Computed values

PBE0@PBE gives byströmite (MgSb$_{2}$O$_{6}$) (biaxial ε$_{∥}$ = +1.5%, (001) plane) a theoretical smallest direct gap of 3.328 eV. Experiment gives unstrained MgSb2O6 (P42/mnm) an optical gap of 4.3 eV (powder, optical).

HSE06 gives trigonal YScIn$_{2}$Al$_{2}$N$_{6}$ (P3m1) (under uniaxial strain of +1% in the [0001] direction) a theoretical smallest direct gap of 3.016 eV.